Computed values

[r2SCAN+D4] NHCl4 (P21/m): atomic volume = 22.2 A^3/atom
[DFT (r2SCAN)] cubic AlZnSc6N2 (Fm-3m, no. 225): atomic volume = 17.0 A^3/atom
[DFT (r2SCAN)] CaYRh (Pnma): atomic volume = 25.2 A^3/atom
[DFT (r2SCAN)] orthorhombic BaRbI3 (Cmcm, no. 63): atomic volume = 50.4 A^3/atom
[DFT (r2SCAN)] rhombohedral TaSr3NaO6 (R-3c, no. 167): atomic volume = 14.6 A^3/atom
[DFT (r2SCAN)] tetragonal Eu2H2ICl (P4/nmm, no. 129): atomic volume = 22.2 A^3/atom
[DFT (PBE)] tetragonal CaH2F4 (I-42d, no. 122): atomic volume = 11.4 A^3/atom
[DFT (r2SCAN)] rhombohedral SnGaIr3S2 (R-3m, no. 166): atomic volume = 17.2 A^3/atom
[r2SCAN+rVV10] BiPd3O6 (Cmmm): atomic volume = 12.3 A^3/atom
[DFT-LDA] rhombohedral V4LiNS4 (R-3m, no. 166): atomic volume = 12.1 A^3/atom
[r2SCAN+rVV10] monoclinic SnRb4SeCl4 (C2/m, no. 12): atomic volume = 33.9 A^3/atom
[DFT (PBE)] NaCu2TaSe4 (Ama2), no spin: atomic volume = 27.3 A^3/atom
[DFT (PBE)] Sc3TiVSi4 (P21): atomic volume = 16.7 A^3/atom
[hybrid DFT (HSE06)] rhombohedral TiHgBi2O6 (R3, no. 146): atomic volume = 14.6 A^3/atom
[hybrid DFT (HSE06)] Cs3AuC4 (R-3m): atomic volume = 31.8 A^3/atom
[DFT (r2SCAN)] tetragonal Zn2Sr (P4_2/mmc, no. 131): atomic volume = 25.2 A^3/atom; vs measured: Zn2Sr (Imma): volume 24.28 Å³/atom (diffraction)
[DFT (r2SCAN)] trigonal Au7P10I (P-31m, no. 162): atomic volume = 20.9 A^3/atom; vs measured: volume 20.44 Å³/atom (diffraction)
[rev-vdW-DF2] trigonal Zr2BrCl (P3m1, no. 156): atomic volume = 23.2 A^3/atom
[DFT (PBE)] hexagonal Pt2HoGe (P6_3/mmc, no. 194): atomic volume = 18.8 A^3/atom
[DFT (PBE)] cubic SnGaFe6 (Fm-3m, no. 225): atomic volume = 13.0 A^3/atom
[DFT (r2SCAN)] hexagonal TaNiS2 (P6_3mc, no. 186), no spin: atomic volume = 15.5 A^3/atom
[r2SCAN+rVV10] orthorhombic SnBr2 (Pbcn, no. 60): atomic volume = 36.0 A^3/atom
[DFT (r2SCAN)] tetragonal Rh2LiGe2 (P4/mbm, no. 127): atomic volume = 14.6 A^3/atom
[DFT (r2SCAN)] KSi2 (P63/mmc): atomic volume = 25.4 A^3/atom